Calculations on Bi5Sb3 (R3m, #160) with r2SCAN+D4 yield a mean atomic volume of 34 Å³ per atom.
Calculations on Pd (Fm-3m, #225) with DFT-PBE yield a mean atomic volume of 15 Å³ per atom. In the lab, Pd (Fm-3m) shows a volume of 14.71 Å³/atom (diffraction).
Calculations on TiNiAl2 (P3m1, #156) with EAM (force field) yield a mean atomic volume of 16 Å³ per atom.
Calculations on NbMn2 Laves phase with MACE-MPA-0 (machine-learned potential) yield a mean atomic volume of 13 Å³ per atom.
Calculations on rock-salt TiN (Fm-3m, #225) with DFT-PBEsol yield a mean atomic volume of 9 Å³ per atom. When it is measured, the volume is 9.51 Å³/atom (diffraction).
Calculations on WMoN2 (P-3m1) (+1.6% biaxial strain in the (0001) plane) with PET-OMat-S (machine-learned potential) yield a mean atomic volume of 10 Å³ per atom.
Calculations on D022-TiGa3 (I4/mmm) (-0.8% biaxial strain in the (100) plane) with PET-OMat-S (machine-learned potential) yield a mean atomic volume of 16 Å³ per atom. Experimentally, unstrained TiGa3 (I4/mmm) has a volume of 15.75 Å³/atom (diffraction).
Calculations on BiSbAs2O10 (P-1, #2) (under biaxial strain of +1% in the (100) plane) with DFT-PBE yield a mean atomic volume of 15 Å³ per atom.
Calculations on CoPd (Pmm2, #25) (spin-restricted) with DFT-PBEsol yield a mean atomic volume of 12 Å³ per atom.
Calculations on KScPb2O6 (Amm2, #38) (under 4 GPa) with PET-OMat-S (machine-learned potential) yield a mean atomic volume of 15 Å³ per atom.
Calculations on NbWTi2O8 (P2/m, #10) (under biaxial strain of +2% in the (010) plane) with DFT-PBE yield a mean atomic volume of 11 Å³ per atom.
With GFN1-xTB (tight binding), we obtain for ordered In0.5Ga0.5P0.5As0.5 (R3m, #160) a mean atomic volume of 24 Å³ per atom.
With DFT (LDA), we obtain for ordered Cd0.5Zn0.5SnO2 (Imm2, #44) (under 3 GPa) a mean atomic volume of 15 Å³ per atom.
With vdW-DF-cx, we obtain for SrTiO2Se (Pmm2) a mean atomic volume of 17 Å³ per atom.
With DFT (r2SCAN), we obtain for LaYAl2O6 (I-42m, #121) (under biaxial strain of -1.5% in the (001) plane) a mean atomic volume of 10 Å³ per atom.
Calculations on HfPtSe2Te2 (P2/m, #10) (under 6 GPa) with DFT (r2SCAN) yield a mean atomic volume of 23 Å³ per atom.
With DFT-PBEsol, we obtain for T1-phase NaNbO3 (Cmcm, #63) a mean atomic volume of 12 Å³ per atom. Experiment gives NaNbO3 (Pbcm) a volume of 11.88 Å³/atom (diffraction).
Calculations on MgZn2Te3 (P3m1, #156) with MACE-MPA-0+D3(BJ) (machine-learned potential) yield a mean atomic volume of 30 Å³ per atom.
Calculations on Ti3Zn (Pmm2) (+1.5% biaxial strain in the (001) plane) with PET-OMat-S (machine-learned potential) yield a mean atomic volume of 17 Å³ per atom.
With DFT-PBE, we obtain for scheelite-type KO4I a mean atomic volume of 19 Å³ per atom. As measured, it has a volume of 17.49 Å³/atom (diffraction).
Calculations on YAl6InN8 (C2/m, #12) (under 12 GPa) with DFT-PBE yield a mean atomic volume of 10 Å³ per atom.
With PET-OMat-S (machine-learned potential), we obtain for rock-salt GdN (under biaxial strain of -1% in the (110) plane) a mean atomic volume of 15 Å³ per atom. In experiments on unstrained GdN (Fm-3m), the volume is 15.62 Å³/atom (diffraction).
Calculations on ordered Zr0.5Ti0.5VCo2Si2 (Pm, #6) (under biaxial strain of +2% in the (001) plane) with PET-OMat-S (machine-learned potential) yield a mean atomic volume of 13 Å³ per atom.
Calculations on ordered CdS0.6Se0.4 (R3m, #160) (+1.5% uniaxial strain parallel to [0001]) with PBE+D4 yield a mean atomic volume of 27 Å³ per atom.